{"compound": "Nb4P3", "space_group": "I-43d", "method": "r2SCAN", "average volume per atom [Å^3/atom]": 15.7}
{"compound": "Ni2Pd3", "space_group": "I4/mmm", "method": "r2SCAN+Gutzwiller", "m*/m_band (Gutzwiller approximation)": 1.39, "single-component local moment m_rms of the most magnetic site within the Gutzwiller approximation (GA) [μ_B]": 1.21}
{"compound": "Sr2CoGaAsO3", "space_group": "P4/nmm", "method": "r2SCAN", "remark": "the magnetic order is undecided", "site magnetic moment (max.) [μ_B]": 0.97, "saturation magnetization [T]": 0.00, "absolute value of the spin polarization at EF [%]": 0.00, "E(lowest non-FM order) − E(FM) [meV per magnetic atom]": -2.7}
{"compound": "CaMn2As2", "space_group": "P-3m1", "method": "r2SCAN", "net spin moment [μB per atom]": 0.00}
{"compound": "Lu2RuB6", "space_group": "Pbam", "method": "PBEsol+DMFT at 600 K with a fixed double counting, paramagnetic", "paramagnetic DMFT band gap [eV]": 0.0, "DMFT mass renormalization": 1.00, "linear specific-heat coefficient γ (DMFT, per f.u.) [mJ/(mol K²)]": 2.1, "max. local √⟨m_z²⟩ (DMFT) [μ_B]": 1.48, "largest long-lived local moment along one axis in paramagnetic DMFT [μ_B]": 0.00}
{"compound": "BeGa2GeN4", "space_group": "Pna21", "method": "r2SCAN", "calculated lowest direct bandgap [eV]": 3.13}
{"compound": "Ti2NbC3", "space_group": "Pnma", "method": "r2SCAN", "ΔHf [eV/atom]": -0.90}
{"compound": "Nb2Si", "space_group": "Cmcm", "method": "a learned potential, on a structure that the potential relaxed and DFT didn't", "mean atomic volume of the structure optimised with a machine-learned potential and not with DFT [Å^3/atom]": 16.49, "MLFF formation energy E_form of the MLFF-optimised structure without DFT re-optimisation [eV/atom]": -0.457, "ΔE_MLIP vs. competing phases (MLIP-relaxed, not DFT-relaxed) [meV atom⁻¹]": 182}
{"compound": "Ba2MoS4", "space_group": "Pnma", "method": "r2SCAN", "ΔHf [eV/atom]": -1.64}
{"compound": "LaCoC", "space_group": "P42/mmc", "system": "double counting: fixed, bands: r2scan, kelvin: 600", "method": "r2SCAN+DMFT at 600 K with a fixed double counting", "DMFT magnetic-ion character of the band-edge states (lesser of the two edge values, 0 if there is no gap or a broad band defines it) [%]": 0.00}
{"compound": "CuAg2P", "space_group": "I4/mmm", "method": "r2SCAN+rVV10", "D_calc [g/cc]": 7.32, "energy relative to the most stable decomposition products [meV atom⁻¹]": 368, "E_coh [eV/atom]": 3.21, "total density of states (TDOS) at EF [per eV per atom]": 0.40}
{"compound": "BiTa2S7", "space_group": "P-1", "method": "r2SCAN+rVV10", "D_calc [g/cc]": 6.47, "energy relative to the most stable decomposition products [meV atom⁻¹]": 38, "E_coh [eV/atom]": 4.91}
{"compound": "LaTaCuSi", "space_group": "I41/amd", "method": "r2SCAN", "average volume per atom [Å^3/atom]": 20.4}
{"compound": "Fe3Sb2O4Br4", "space_group": "Cmce", "method": "r2SCAN+U+rVV10", "energy gain of the lowest magnetic state found (collinear or noncollinear) over the trial's own order [meV per magnetic atom]": 0.0, "non-collinear energy gain ΔE at fixed cell and atomic positions [meV per magnetic atom]": 0.0, "energy lowering from the most stable collinear to a non-collinear spin structure [meV per magnetic atom]": 0.0, "E(lowest coplanar or collinear) − E(noncoplanar) [meV per magnetic atom]": 0.0, "stabilisation of the most favourable collinear or non-collinear magnetic structure with respect to FM [meV per magnetic atom]": 5, "magnetisation with non-collinear order allowed [T]": 0.00}
{"compound": "CuNiRu2O6", "space_group": "P-1", "method": "r2SCAN+U", "D_calc [g/cc]": 6.67, "energy relative to the most stable decomposition products [meV atom⁻¹]": 169}
{"compound": "Na15CaIn4O9F11", "space_group": "R3m", "method": "HSE06", "calculated bandgap [eV]": 1.82}
{"compound": "Ag2HgSiS4", "space_group": "I-4", "method": "r2SCAN+rVV10", "average volume per atom [Å^3/atom]": 22.1}
{"compound": "BeB2N2", "space_group": "Pnnm", "method": "r2SCAN", "bulk modulus [GPa]": 245}
{"compound": "nickelous sulfate (NiSO4)", "space_group": "Cmcm", "system": "(221) face", "method": "r2SCAN+U", "E_surf [J/m²]": 0.83}
{"compound": "CaY2O4", "space_group": "Fd-3m", "method": "r2SCAN", "shear modulus μ [GPa]": 49, "Young modulus [GPa]": 131}
{"compound": "Al2ZrS5", "space_group": "C2/c", "method": "r2SCAN+rVV10", "average volume per atom [Å^3/atom]": 20.3}
{"compound": "Li5Fe3O8", "space_group": "C222", "method": "r2SCAN+U", "remark": "the magnetic order is undecided", "site magnetic moment (max.) [μ_B]": 3.86, "saturation magnetization [T]": 0.26, "E(lowest non-FM order) − E(FM) [meV per magnetic atom]": -120}
{"compound": "Cu2SiO4", "space_group": "I-42m", "method": "HSE06", "calculated lowest direct bandgap [eV]": 3.64}
{"compound": "ZnMnGeO4", "space_group": "Pnma", "system": "(201) surface", "method": "r2SCAN+U", "E_surf [J/m²]": 0.89}
{"compound": "NaNbO3", "space_group": "P-1", "method": "r2SCAN", "net spin moment [μB per atom]": 0.00}
{"compound": "CoO", "space_group": "Pm-3n", "method": "r2SCAN+U", "average volume per atom [Å^3/atom]": 14.6, "observed": "CoO (Fm-3m): volume 9.71 Å³/atom (diffraction)"}
{"compound": "PdCr2Se4", "space_group": "P-1", "method": "r2SCAN+rVV10", "site magnetic moment (max.) [μ_B]": 2.81, "saturation magnetization [T]": 0.00, "absolute value of the spin polarization at EF [%]": 0.00, "E(lowest non-FM order) − E(FM) [meV per magnetic atom]": -25.8}
{"compound": "LiCuMgCrO4", "space_group": "P2/m", "method": "r2SCAN+U", "D_calc [g/cc]": 4.79, "energy relative to the most stable decomposition products [meV atom⁻¹]": 49}
{"compound": "Bi3O4", "space_group": "P1", "method": "r2SCAN+rVV10", "site magnetic moment (max.) [μ_B]": 0.11, "saturation magnetization [T]": 0.00, "absolute value of the spin polarization at EF [%]": 51, "E(lowest non-FM order) − E(FM) [meV per magnetic atom]": 10}
{"compound": "Ti3PtP2", "space_group": "Pmm2", "method": "r2SCAN+rVV10", "D_calc [g/cc]": 7.73, "energy relative to the most stable decomposition products [meV atom⁻¹]": 91, "E_coh [eV/atom]": 5.81, "total density of states (TDOS) at EF [per eV per atom]": 0.52}
{"compound": "MoSe", "space_group": "P21/m", "method": "r2SCAN+rVV10", "calculated bandgap [eV]": 0.00}
{"compound": "Tl2InTaS5", "space_group": "Pnma", "method": "r2SCAN", "D_calc [g/cc]": 6.21, "energy relative to the most stable decomposition products [meV atom⁻¹]": 89, "E_coh [eV/atom]": 4.01}